Computed values

[r2SCAN] C₁₃H₁₅ClN₂O₄ [P1̄]: r2SCAN gap without SOC = 1.85 eV
[r2SCAN] RaAc₂PdO₅ [P4/mbm]: Ra-site V_zz = -12.9 ×10²¹ V/m², Ra quadrupolar asymmetry parameter η_Q = 0.00, Ac-site V_zz = 20.7 ×10²¹ V/m², Ac quadrupolar asymmetry parameter η_Q = 0.32
[r2SCAN+rVV10] RbTlCdBr₄ [P2₁/m]: electron effective mass = 1.10 m_e
[r2SCAN+rVV10] Nb₃BrCl₇ [Cm]: ΔH_f = -1.58 eV atom⁻¹
[r2SCAN] NbCr₄Sn [F4̄3m]: ε_2^inter(0.5 eV) = 16, ε_2^inter(0.75 eV) = 24, ε_2^inter(1 eV) = 44, ε_2^inter(1.25 eV) = 57, ε_2^inter(1.5 eV) = 55, ε_2^inter(2 eV) = 33
[r2SCAN shifted to the HSE06 gap] CaB₄S₇ [Pmn2₁]: lowest photon energy with direct absorption coefficient α_dir ≥ 1 μm⁻¹ = 4.14 eV, theoretical absorption onset relative to the band gap = 0.37 eV, lowest photon energy with direct absorption coefficient α_dir ≥ 10 μm⁻¹ = 4.42 eV, direct optical absorption coefficient α at λ = 589 nm = 0.00 per μm, ideal solar conversion efficiency of a 0.5 micron thick PV cell without phonon-assisted absorption = 0.0 %
[r2SCAN] Hf₆C₂ON₃ [C2/m]: DOS at the Fermi level (SOC included) = 0.20 per eV per atom, cohesive energy with SOC = 7.50 eV atom⁻¹
[r2SCAN] cobalt(II) sulfide (CoS) [P4/m]: E_hull = 147 meV/atom, cohesive energy E_c = 4.20 eV atom⁻¹, mass per unit volume = 3.34 g/cm³ [lab value: CoS (P63/mmc): cohesive energy 805 kJ/mol (heats of formation); CoS (amorphous): density 5.45 g/cm³]
[r2SCAN] Ir₅PdAl₆ [Cmmm]: bulk modulus = 235 GPa
[HSE06] YPa2O6 [Immm]: theoretical E_g (one spin channel) = 5.27 eV
[r2SCAN] MgRuF6 [R-3]: B/G = 0.96, longitudinal wave speed c_L = 4.16 km/s, shear-wave speed c_s = 2.74 km/s, v_m = 3.00 km/s, Θ_D = 385 K, minimum lattice thermal conductivity = 1.0 W/m·K
[r2SCAN] UPt3 [P63/mmc]: real part of the dielectric constant at a wavelength of 633 nm = 12, ε″(633 nm) = 19
[r2SCAN+U] Mn₂Ge₃O₈ [C2/m]: Mn-site V_zz = -2.84 ×10²¹ V/m², Mn quadrupolar asymmetry parameter η_Q = 0.07, magnitude of the Mn quadrupole coupling constant = 22.7 MHz, highest Mn NQR frequency = 6.80 MHz
[r2SCAN+U+rVV10] LiTl2MoCl6 [R-3m]: theoretical band gap E_g = 3.53 eV
[r2SCAN+rVV10] C₉H₇N₃O [C2/c]: E(VB) − E(VB−1) = 0.00 eV
[HSE06] Tl₂TeBr₆ [P4/mnc]: theoretical minimum direct energy gap = 2.84 eV, theoretical band gap with SOC = 2.44 eV, theoretical smallest direct gap including spin–orbit coupling (SOC) = 2.60 eV [lab value: optical gap 2.06 eV (optical)]